Calculations on tetragonal Nb$_3$MoRu$_2$ (P4/mmm) (under uniaxial strain of +1.5% in the [001] direction, other dimensions fixed) with r2SCAN meta-GGA yield a mean distance to the nearest neighbour of 2.744 Å, a shortest distance from Mo to its first shell of neighbours of 2.748 Å and a longest distance from Mo to its first shell of neighbours of 2.748 Å.
With MACE-MPA-0 (machine-learned potential), we obtain for tetragonal CrPt$_5$ (P4/mmm) a bulk modulus of 233 GPa.
With DFT (PBEsol), we obtain for Co3IrGe4 (C2/m) an energy of formation of -0.26 eV/atom.
With PBEsol+SOC, we obtain for cubic Y$_3$TiN (Pm$\bar{3}$m) (remark: doubtful: the run may have ended in a false, metastable or unconverged electronic or spin state) a net moment of 0.00 μB/atom.
Calculations on monoclinic YScAlIn$_3$Te$_6$ (C2) (40% unlike-species pairs, C2 ordering) with DFT (PBEsol) yield a density of states within about 0.4 eV of the Fermi level of 0.257 states/eV per atom.
Calculations on tetragonal Mo$_4$CrMn$_3$ (P4/mmm) with PET-OMat-S (machine-learned potential) yield a volume of 13.4 Å³/atom.
With M06, we obtain for orthorhombic Cd$_7$HgSeTe$_7$ (Pmm2) a theoretical band gap of 1.46 eV.
Calculations on B19 TiAu martensite with DFT (PBEsol) yield a net moment of 0.26 μB/atom.
Calculations on rhombohedral CoPd$_3$Pt$_3$ (R3m) with r2SCAN meta-GGA yield a net moment of 0.54 μB/atom.
With PBE0, we obtain for monoclinic Zn$_2$In$_2$As$_2$SeS (Pm) (+1.12% shear, axes [100] and [010]) a theoretical band gap of 1.53 eV.
Calculations on CuInSe2 (C2/m) with vdW-DF-C09 (remark: doubtful: it includes the strain energy of another functional's geometry) yield an energy relative to the R-3m order of 13.00 meV/atom.
Calculations on tetragonal RuAl$_2$ (I4/mmm) with DFT-LDA yield a theoretical band gap of 0.00 eV. Experimentally, RuAl2 (Fddd) has a band gap of 0.3 eV (polycrystal, 95% dense, Arrhenius fit of resistivity above 500 K).
With DFT-LDA, we obtain for PtPd (Pmmn) a volume of 14.4 Å³/atom.
With optPBE-vdW, we obtain for trigonal KSc$_2$Cl$_6$ (P$\bar{3}$1m) a theoretical band gap of 0.00 eV.
Calculations on alpha-boron with r2SCAN meta-GGA yield a mean electron mass of 0.64 m_e. In experiments on B (β-rhombohedral, R-3m), the electron mass is 4.5 m_e.
With HSE06 hybrid DFT, we obtain for tetragonal HfTa$_2$Zn$_3$ (P4/mmm) a lowest optical phonon at the zone centre (negative if imaginary) of 86.14 cm⁻¹.
Calculations on orthorhombic Cs$_2$Ag$_2$ZrSe$_4$ (C222) (100% unlike-species pairs, C222 ordering) with PET-MAD-S 1.6+D3(BJ) (machine-learned potential) yield a volume of 31.1 Å³/atom.
With DFT (PBEsol), we obtain for orthorhombic NiPd$_4$In (Cmmm) (P = 1.5 GPa) a volume of 14.5 Å³/atom.
With MACE-MPA-0 (machine-learned potential), we obtain for trigonal Ta$_3$NbW$_2$C$_3$ (P3m1) an energy of formation of -0.43 eV/atom.
With evGW0@r2SCAN, we obtain for trigonal PbSbAsO$_6$ (P312) a theoretical smallest direct gap of 4.902 eV.
Calculations on Na₂TlPTe₄ (I-42m) with HSE06 hybrid DFT yield a density of 4.654 g/cm³, a mean distance to the nearest neighbour of 2.753 Å, a lattice constant a of 8.105 Å, a lattice constant c of 8.601 Å and a mean distance from the Te site to its first shell of neighbours of 2.452 Å.
With DFT (PBEsol), we obtain for Cd5ZnS4TeSe (Pm) a theoretical band gap of 0.32 eV.
With DFT (PBEsol), we obtain for CoVO4 (Cmmm) (remark: doubtful) a density of states within about 0.2 eV of the Fermi level of 0.509 states/eV per atom.
With PET-OMat-S (machine-learned potential), we obtain for monoclinic Fe$_3$Ir$_5$CoNi (Pm) a volume of 12.9 Å³/atom.
Calculations on tetragonal Sr$_2$FeAsO$_6$ (I4/m) (moments aligned ferromagnetically) with DFT (PBEsol) yield a largest spin moment on one atom of 3.911 μB, a Poisson's ratio (Hill average) of 0.302, a longitudinal speed of sound in a polycrystal of 6.802 km/s, a transverse speed of sound in a polycrystal of 3.621 km/s and an elastic Debye temperature of 534.9 K.
With HSE06 hybrid DFT, we obtain for ZrRhGa (Pnma) a theoretical band gap of 0.00 eV.
With vdW-DF3-opt2, we obtain for SrCl2 (P63/mmc) a volume of 24.2 Å³/atom. Experimentally, SrCl2 (Fm-3m) has a volume of 28.23 Å³/atom (diffraction).
With DFT (PBEsol), we obtain for CuMoF6 (R-3) a density of 4.294 g/cm³, a mean distance to the nearest neighbour of 1.937 Å, a lattice constant a of 5.117 Å, a lattice constant c of 13.99 Å and a mean distance from the Cu site to its 6 nearest neighbours of 2.080 Å.
With HSE12s, we obtain for tetragonal Hf$_5$As$_4$ (I4/m) a theoretical band gap of 0.00 eV.
With BEEF-vdW, we obtain for tetragonal GdZn$_2$Ge$_2$ (I4/mmm) (remark: doubtful: it includes the strain energy of another functional's geometry) an energy of formation of -0.33 eV/atom.
With r2SCAN meta-GGA, we obtain for rhombohedral Cu$_3$AgAl$_3$ (R3) a volume of 13.7 Å³/atom.
With HSE06 hybrid DFT, we obtain for trigonal HfSn$_2$PtS$_8$ (P3m1) ((0001) biaxial strain, ε = +1.2%) a theoretical band gap of 1.50 eV.